DFT results

The (100) surface of monoclinic cobalt monogermanide (5.7 Å thick) was studied in DFT-PBEsol, where its mean NN distance equals 2.341 angstrom, its film thickness measured between the outermost atomic centers equals 4.349 angstrom and its smallest interatomic separation equals 2.285 angstrom.
Ga incorporated on the Si sublattice in hR3-calcium disilicide (substituted fraction x = 1/32) was studied in LAK, where its DOS within ~0.4 eV of E_F equals 0.101 states/eV per atom.
Within DFT-PBEsol, the (010) surface of YSc2In2N5 [Immm] (4.7 Å film) is found to have a surface energy of 1.0 J m-2.
Within DFT-PBEsol, the (110) surface of Mo [Im-3m] (6.6 Å film) is found to have a DOS within ~0.2 eV of E_F of 0.997 states/eV per atom.
P substituting for O in TiO2 [P3121] (1 in 18) was studied in PBE0 (remark: doubtful), where its computed widest band gap in the vicinity of the Fermi level equals 2.616 eV. In experiments on undoped TiO2 (phase not stated), the band gap is 3.0 eV (298 K).
Within AM05, Zn incorporated on the Al sublattice in B2 AlNi [Pm-3m] (substituted fraction x = 1/16) is found to have a DOS within ~0.4 eV of E_F of 0.452 states/eV per atom.
A neutral Ti antisite on the Nb site in titanium niobium oxide TiNbO4 [Pmma] (calculated in a cell of 24 atoms) was studied in DFT-r2SCAN, where its DOS within ~0.4 eV of E_F equals 0.568 states/eV per atom.
Within PBE+D3(BJ), the (11-20) surface of CGePbSn [R3m] (8.1 Å thick) is found to have a computed direct gap E_g,dir of 0.334 eV.
Within DFT-r2SCAN, the neutral Sc vacancy in Cu2IN2Sc [P-6m2] (pure-element reservoirs, 24-atom supercell) (remark: doubtful: a reported test of magnetic order or of stability may not show what is said of it) is found to have a formation energy E_f of 4.3 eV.
Within DFT-PBE, the (11-20) surface of CdPbSeTe [R3m] (8.7 Å thick) is found to have a surface energy of 0.1 J m-2.
The (110) surface of ordered Mg0.5Zn0.5O [P4/mmm] (8.6 Å thick) was studied in DFT-PBE, where its VBM depth below vacuum equals 4.6 eV.
A sheet of BiSbTe3 [P21/m] (1 layer) was studied in PBE+D3(BJ), where its VBM depth below vacuum equals 5.1 eV.
Within PET-OMAD-S (machine-learned potential), ordered Ta0.5Nb0.5As0.25P0.75 [Cm] is found to have a Voigt–Reuss–Hill shear modulus of 96.79 GPa and a Hill-averaged Young's modulus of 247.1 GPa.
Within PBE+D3(BJ), the neutral H interstitial in barium strontium bismuth chloride BaSrBiCl [P4/mmm] (pure-element reservoirs, 32-atom supercell) (remark: doubtful: it includes the strain energy of another functional's geometry) is found to have a formation energy E_f of -0.3 eV.
L12 lanthanum tristannide [Pm-3m] was studied in PET-OMAD-S (machine-learned potential), where its volume equals 27 Å³/atom. In experiments on it, the volume is 27.34 Å³/atom (diffraction).
Within DFT-PBEsol, Si incorporated on the P sublattice in Cl3PY2 [P4/mmm] (substituted fraction x = 1/4) is found to have a lattice parameter a of 5.511 angstrom, a c of 5.214 angstrom, an average distance from the impurity site to the 4 nearest atoms of 2.866 angstrom and a volume change per atom of 1.127 %.